Simulation summary

SevenNet-0 (machine-learned potential) predicts that TiMgO₃ [R32] has a C44 of 69.11 GPa and a largest normal-mode wavenumber at the simulation cell's Brillouin-zone center of 672.5 1/cm.
PET-MAD-S 1.6 (machine-learned potential) gives As_Se (next to 3 Mo) in Mo₂WS₄Se₂ [P3m1] (on 1 of 8 sublattice sites) (remark: doubtful: it includes the strain energy of another functional's geometry) a ΔE_sub of 0.96 eV.
GGA-PBEsol gives AlNO₄ [P2₁] a theoretical energy gap of 5.44 eV.
GGA-PBEsol gives Se_S in V₅S₄ [I4/m] (on 1 of 12 sublattice sites) a ΔE_sub of 0.84 eV.
PBE+D4 predicts that 4H-Ag(0001) surface (11.7 Å slab) (remark: doubtful: it includes the strain energy of another functional's geometry) has a surface energy of 1.28 J/m². Measurements on Ag (Fm-3m) find a mean surface energy of 1.14 J/m² (crystal-vapour).
GGA-PBEsol gives ZnMg₅O₆(100) surface [C2/m] (19.0 Å slab) an ionization energy of 4.97 eV.
HSE06@PBE predicts that In₆Se₃Te₂S [Cm] has a theoretical energy gap of 0.85 eV.
PBE0@PBE gives SiO₂(100) surface [P2₁] (4.3 Å slab) a theoretical minimum direct band gap of 8.229 eV. Experiment gives bulk SiO2 (P42/mnm) an optical gap of 8.75 eV (single crystal, 290 K, optical absorption threshold).
GGA-PBE predicts that neutral Alᵢ in AlGaMg₃O₆ [R3m] (vs. pure elements, 44 atoms/cell) has an E_form of 2.20 eV.
GGA-PBEsol predicts that AlScBaB₂O₇ [R3] has an effective mass of electrons of 0.57 mₑ.
PET-OMat-S (machine-learned potential) predicts that Al₂GaP₃(010) surface [Imm2] (11.6 Å slab) has a surface energy of 0.92 J/m².
GGA-PBEsol gives PtCs₂C₂(112̄0) surface [P3̄m1] (8.6 Å slab) a theoretical minimum direct band gap of 0.872 eV.
GGA-PBE predicts that Ag substituting for Ge in Si2GeO6 [C2] (1 in 4) has a net spin magnetisation per cell of 1 Bohr magnetons and a maximum site-projected spin moment of 0.178 Bohr magnetons.
r2SCAN+rVV10 gives Mn_Ag in AgAuTe₄ [P2/c] (on 1 of 4 sublattice sites) (remark: doubtful: the moment doesn't fit the electron count, so bands are partly filled on this k-mesh) a net spin magnetisation per cell of 3.333 Bohr magnetons and a maximum site-projected spin moment of 3.936 Bohr magnetons.
r2SCAN+rVV10 gives neutral Va_Mo (next to 6 Se) in ordered W₀.₅Mo₀.₅SSe [P3m1] (cell size N_atoms = 36) a theoretical E_gap (HOMO-LUMO) of 0.000 eV.
GGA-PBEsol predicts that Pb_Sn in SnNa₃ [I4/mmm] (on 1 of 8 sublattice sites) has a ΔE_sub of 0.06 eV.
r²SCAN predicts that Sn_As (site 3 of 3) in ordered AlP₀.₅As₀.₅ [Cm] (8.33% Sn doping) has a theoretical E_gap (HOMO-LUMO) of 0.171 eV.
r²SCAN gives Ba_La (next to 2 C) in In₂La₆CO [P4/mmm] (16.7% Ba doping) an electronic DOS in a window of about ±0.4 eV centered on the Fermi energy of 0.579 states/eV per atom.
GGA-PBE predicts that In₂Zn(101) surface [I4/mcm] (4.3 Å slab) has a surface energy of 0.48 J/m².
AM05+U gives Mg_In in GaAlInYO₆ [R3] (on 1 of 4 sublattice sites) a net spin magnetisation per cell of 0.998 Bohr magnetons and a maximum site-projected spin moment of 0.059 Bohr magnetons.
SevenNet-0 (machine-learned potential) predicts that ordered Cd₀.₇₅Zn₀.₂₅Te₀.₂₅Se₀.₇₅ [R3m] has a heat of formation of -0.60 eV/atom.
PBE+D3(BJ) predicts that Ga4AlAs4Sb [Cm] (remark: doubtful: it includes the strain energy of another functional's geometry) has a heat of formation of -0.27 eV/atom.
GGA-PBE predicts that CuPt-ordered GaAs₀.₅Sb₀.₅(112̄0) surface [R3m] (4.2 Å slab) has an electron affinity of 3.83 eV.
GGA-PBEsol gives SnPbSe₂(100) surface [P4/nmm] (6.5 Å slab) an ionization energy of 4.46 eV.